DFT results

Formula  Space group  System  Functional  Remark  Result  measured
TiS2  -  sheet  GGA-PBEsol  -  mean nearest-neighbour (NN) spacing 2.402 Å; geometric thickness (center to center of the outermost atoms) 2.850 Å; lattice constant a 3.350 Å; mean Ti-site bond distance (CN = 6) 2.402 Å  -
monoclinic O₈SiTi₃  C2/m, monoclinic  +2% biaxial (001) strain at constant perpendicular cell length  GGA-PBEsol  -  mean nearest-neighbour (NN) spacing 1.875 Å; shortest O–X distance (X in the first shell) 1.810 Å; d_max from O to its first coordination shell 2.008 Å  -
cubic manganese  P4₁32, cubic  -  GGA-PBE  -  calculated E_g 0.00 eV  band gap = 0 eV (a metal, no gap)
rhombohedral GaO₃Sc  R32, rhombohedral  -  r²SCAN  without LO-TO splitting  highest phonon wavenumber at q = 0 (without LO–TO splitting) 665 cm^-1  -